Computed values

monoclinic FrHBrCl in Pm | r²SCAN+rVV10 | volume per atom: 37.0 Å³ per atom
monoclinic Hf4CuSi4 in C2/m | r2SCAN meta-GGA | volume per atom: 16.3 Å³ per atom; vs experimental value: volume = 16.43 Å³/atom (296 K, diffraction)
rhombohedral Ca7NiIr2O12 in R32 | r²SCAN+U | volume per atom: 12.4 Å³ per atom
hexagonal Yb5Si3O12S in P6_3/m | r2SCAN meta-GGA | volume per atom: 12.6 Å³ per atom; vs experimental value: volume = 12.64 Å³/atom (diffraction)
triclinic LiV3O6 in P1 | r²SCAN+U | volume per atom: 9.8 Å³ per atom
cubic Cs2TeAt6 in Fm-3m | r²SCAN+rVV10 | volume per atom: 47.4 Å³ per atom
tetragonal Pt3AgGa2 in P4/mmm | r2SCAN meta-GGA | volume per atom: 15.2 Å³ per atom
K2(N3)Br in P4/mbm | r2SCAN meta-GGA | volume per atom: 21.4 Å³ per atom